HSE run on CdZnGe2O6 (P-3) finished: volume = 11 Å³ per atom
r²SCAN run on orthorhombic MoSrO₂N (Pmma, No. 51) finished: volume = 13 Å³ per atom
r²SCAN run on tetragonal TmB₂C₂ (P4/mbm, No. 127) finished: volume = 10 Å³ per atom; vs experimental value: volume 9.86 Å³/atom (diffraction)
r²SCAN+rVV10 run on Ga2O3 (R3m) finished: volume = 11 Å³ per atom; vs experimental value: Ga2O3 (C2/m): volume 10.44 Å³/atom (273 K, diffraction)